orthorhombic ruthenium diarsenide (Pnnm, orthorhombic), on the lattice of FeAs2 by PET-MAD-S 1.6 (machine-learned potential) → Hill-averaged shear modulus GH 138.9 GPa, Hill-averaged Young's modulus 352.4 GPa
trigonal HfSnS3Se (P3m1, trigonal), -1.2% uniaxial strain along [1-100] by optB88-vdW → hole conductivity effective mass (directional harmonic mean) 0.310 mₑ
MnFeCo (P3m1), +1.6% uniaxial strain along [11-20] by vdW-DF-cx (remark: doubtful) → electronic DOS in a window of about ±0.2 eV centered on the Fermi energy 1.406 states/eV per atom, average Fermi velocity 2.861 10⁵ m/s, spin polarization around the Fermi energy -3.43 %, largest on-site spin moment 0.732 μB
orthorhombic Re2MoO9 (Cmmm, orthorhombic) by PET-OMat-S (machine-learned potential) → volume 15 Å3/atom
cubic CaNiH3 (Pm-3m, cubic) by PBE → volume 9 Å3/atom [observed: volume = 8.96 Å³/atom (diffraction)]
rhombohedral Nb2Mo4Co7 (R3m, rhombohedral) by PBEsol → electronic DOS in a window of about ±0.4 eV centered on the Fermi energy 1.219 states/eV per atom, spin polarization around the Fermi energy -2.47 %, largest on-site spin moment 0.618 μB
rhombohedral Al4HfNbC5 (R3m, rhombohedral) by PBEsol → E_form -0.3 eV/atom
TiCu (R-3m) by LDA (remark: doubtful: it includes the strain energy of another functional's geometry) → total energy with respect to the P-6m2 structure 8.92 meV/atom